Simulation summary

Calculations on cubic perovskite YAlO₃ (space group #221) with HSE06@PBE yield a calculated energy gap of 4.7 eV.

Calculations on Nb₄CN₃ (space group #221) with r2SCAN meta-GGA yield a DOS near EF (about ±0.2 eV) of 0.456 states/eV per atom, a G_VRH of 160.4 GPa, a Young's modulus E in the Hill approximation of 412.9 GPa, an elastic constant C11 of 656.1 GPa, an elastic constant C12 of 155.7 GPa and an elastic constant C44 of 118.3 GPa.

With WC, we obtain for HfZrNb₂O₈ (space group #115) ((001) biaxial strain, ε∥ = +3%, ε⊥ = 0) (remark: doubtful) a DOS near EF (about ±0.4 eV) of 0.502 states/eV per atom.

Calculations on MgZnO₂ (space group #8) (+4.5% strain along the [001] axis, no transverse cell relaxation) with r2SCAN meta-GGA yield a calculated min. direct gap of 2.201 eV. In the lab, MgZnO2 (alloy, P63mc) shows a band gap of 4.5 eV (film).

Calculations on α-SrSi₂ with DFT (PBE) (remark: without LO-TO splitting) yield a highest optical phonon frequency at Γ of 405 cm⁻¹.

With DFT (PBEsol), we obtain for CdZnO₂ (space group #156) a heat of formation of -1.2 eV atom⁻¹.

Calculations on Ti₂IrCu (space group #11) with PET-OMat-S (machine-learned potential) yield a volume per atom of 15 Å³ per atom.

With DFT (PBE), we obtain for HfZrSi₂O₈ (space group #119) (biaxially strained by -0.5% in the (110) plane) a calculated energy gap of 4.7 eV.

Calculations on Cs₂NaCoF₆ (space group #166) with DFT (PBEsol) yield a max. atomic spin moment ms of 2.986 μ_B.

Calculations on Ta₂Mo₄CN₅ (space group #156) with r2SCAN+rVV10 yield a calculated energy gap of 0.0 eV.

Calculations on Sn₃GeO₈ (space group #12) (biaxially strained by +1% in the (001) plane) with HSE06@PBE yield a calculated energy gap of 2.6 eV.

With PBE+D3, we obtain for InAl₇P₈ (space group #160) a heat of formation of -0.6 eV atom⁻¹.

Calculations on Ge₂Si₄C (space group #8) ((010) biaxial strain, ε∥ = -3%, ε⊥ = 0) with DFT-LDA yield a DOS near EF (about ±0.4 eV) of 0.076 states/eV per atom and an average in-plane stress (σxx + σyy)/2 (tensile > 0) of -9.306 GPa.

Calculations on W₄S₅Se₃ (space group #6) (biaxially strained by -1% in the (001) plane) with r2SCAN meta-GGA (remark: doubtful) yield an electron effective mass m* of 0.45 m_0.

Calculations on Pt₂ZnSn (space group #216) with DFT (PBE) yield a DOS near EF (about ±0.2 eV) of 0.504 states/eV per atom and a mean magnitude of the group velocity on the Fermi surface of 6.665 10⁵ m/s.

With PET-OMAD-S+D3(BJ) (machine-learned potential), we obtain for BAl₅N₆ (space group #155) a heat of formation of -1.3 eV atom⁻¹.

Calculations on HfZr4CN4 (space group R-3m) with DFT-LDA yield a unit cell dimension a of 3.212 Å, a lattice parameter c of 39.35 Å, a D_calc of 8.664 g/cm3, an average nearest-neighbor distance of 2.257 Å, a shortest Hf nearest-neighbour distance of 2.237 Å and a longest Hf–neighbour distance in the first coordination sphere of 2.237 Å.

With PBE+D3(BJ), we obtain for ZnSiN₂ (space group #187) a unit cell dimension a of 3.139 Å, a lattice parameter c of 5.406 Å, a D_calc of 4.374 g/cm3 and an average nearest-neighbor distance of 1.812 Å.

With DFT (PBEsol), we obtain for Zr₂TiGeO₈ (space group #8) (at p = 20 GPa) (remark: doubtful) an electron effective mass m* of 1.64 m_0.

With DFT-LDA, we obtain for MnBi₂Se₂Te₂ (space group #160) ((0001) biaxial strain, ε∥ = +2%, ε⊥ = 0) a net magnetization of 0.7 μB per atom.

With DFT (PBEsol), we obtain for α-quartz SiO₂ (space group #152) (remark: without LO-TO splitting) a highest optical phonon frequency at Γ of 1140 cm⁻¹. In the lab, it shows a highest zone-centre phonon of 1157 cm⁻¹ (1.5 K, infrared reflectivity fit).

Calculations on NaCl-type GaN with SevenNet-l3i5 (machine-learned potential) (remark: without LO-TO splitting) yield a highest optical phonon frequency at Γ of 114 cm⁻¹. Experiment gives GaN (F-43m) a highest zone-centre phonon of 552 cm⁻¹.

Calculations on Mg3CdS4 (space group P-43m) (-4.5% biaxial strain in the (111) plane) with GLLB-SC yield a hole effective mass (harmonic mean over directions) of 0.685 m_0.

Calculations on LiInNF (space group #160) with PET-MAD-S 1.6 (machine-learned potential) (remark: doubtful: it includes the strain energy of another functional's geometry) yield a heat of formation of -1.3 eV atom⁻¹.